Within rSCAN, In2Ba3O6 in I4/mmm (remark: doubtful: it includes the strain energy of another functional's geometry) is found to have a formation energy from the elements of -2.40 eV/atom. Within PET-OMat-S (machine-learned potential), Sn3Si5 in P3m1 is found to have a lowest Γ-point phonon frequency excluding acoustic modes (imaginary reported as negative) of 35.05 cm-1. Within DFT-LDA, Ga4C in P-43m (under an applied pressure of 8 GPa) is found to have a cell volume per atom of 13.9 Å3/atom. Within SCAN, BaPbHf2O6 in Pmm2 (+2.4% uniaxial strain along [001]) is found to have a cell volume per atom of 14.3 Å3/atom. Within SCAN, GaAs in P6_3/mmc (under an applied pressure of 4 GPa) is found to have a total density of states (TDOS) at EF of 0.365 states/eV per atom and a mean carrier speed at the Fermi energy of 9.117 10⁵ m/s. Within DFT (PBE), TiSnPb2O6 in R3m is found to have a lowest Γ-point phonon frequency excluding acoustic modes (imaginary reported as negative) of -90.67 cm-1, a one-third of the trace of the high-frequency dielectric tensor of 6.638, a directionally averaged long-wavelength refractive index of 2.576 and a linear birefringence (e-ray index minus o-ray index) of -0.041. NiPtFeMn in Pmmm was studied in DFT (PBEsol) (remark: not the ground state), where its net magnetic moment μ equals 1.40 μB/atom. calcite-type ScBO3 ((11-20) plane strained biaxially by +1%) was studied in CHGNet 0.3.0 (machine-learned potential), where its strain-induced change in total energy equals 1.508 meV atom⁻¹ and its direction-averaged in-plane stress σip (positive for tension) equals 2.378 GPa. ReO3-type ScF3 was studied in PBE0, where its computed VBM–CBM gap equals 9.61 eV. Within MACE-MPA-0 (machine-learned potential), rock salt ZrN in Fm-3m (ε_[001] = +1.5%, uniaxial) is found to have a strain-induced change in total energy of 3.404 meV atom⁻¹ and a uniaxial stress σ (positive in tension) of 5.766 GPa. Within DFT (PBE), Al3GaTi4 in Pmmm is found to have a total density of states (TDOS) at EF of 0.874 states/eV per atom, an isotropic shear modulus μ (Hill approximation) of 69.82 GPa and an aggregate Young's modulus Y (VRH) of 174.2 GPa. SnWO5 in I4mm (at 10 GPa) was studied in DFT (PBEsol), where its relative volume change equals -8.748 %. In the lab, unstrained Cr2CdS4 (cubic spinel, Fd-3m) shows a highest zone-centre phonon of 396 cm⁻¹ (single crystal, Raman scattering). Within DFT (PBE), spinel Cr2CdS4 in Fd-3m ((001) plane strained biaxially by +0.5%) (remark: without LO-TO splitting) is found to have a highest-frequency Γ mode without LO–TO splitting of 365 cm-1. wurtzite InSb in P6_3mc (ε_[1-100] = +1.6%, uniaxial) was studied in DFT (PBE), where its strain-induced change in total energy equals 1.174 meV atom⁻¹ and its uniaxial stress σ (positive in tension) equals 0.835 GPa. Al2Mo3Ti3C4 in P-3m1 (under an applied pressure of 4 GPa) was studied in r2SCAN meta-GGA, where its computed VBM–CBM gap equals 0.00 eV. Within rVV10, Ge2SbGaTe5 in P3m1 (ordered, space group P3m1, 10% unlike pairs) is found to have a cell volume per atom of 30.2 Å3/atom. Sc3InN4 in P-6m2 was studied in HSEsol, where its computed minimum direct band gap equals 2.147 eV. Within r2SCAN meta-GGA, TiN (constrained to the InN lattice) (remark: without LO-TO splitting) is found to have a highest-frequency Γ mode without LO–TO splitting of 197 cm-1. Experiment gives Ga2O3 (R-3c) a smallest direct gap of 5.32 eV (corundum). alpha-Ga2O3 in R-3c was studied in WC, where its computed minimum direct band gap equals 3.024 eV. A sheet of HfS2 (uniaxially strained in-plane by +1.5%, normal to a shortest lattice vector) was studied in HSE06 hybrid DFT, where its EA equals 4.88 eV. When unstrained TiO2 (rutile, P42/mnm) is measured, the band gap is 3.0 eV (bulk). Within HSE06 hybrid DFT, rutile (TiO2) (ε_[001] = -2%, uniaxial) is found to have a computed VBM–CBM gap of 3.37 eV. Within WC, cubic ZrO2 in Fm-3m (under an applied pressure of 2.5 GPa) is found to have an effective mass of electrons of 0.79 m_0. Ti2SrBaO6 in Pmm2 (ε_[001] = +2.4%, uniaxial) was studied in SCAN, where its effective mass of electrons equals 0.75 m_0. Within BLYP, NbTaO5 in Pm (remark: doubtful: it includes the strain energy of another functional's geometry) is found to have a formation energy from the elements of -2.93 eV/atom.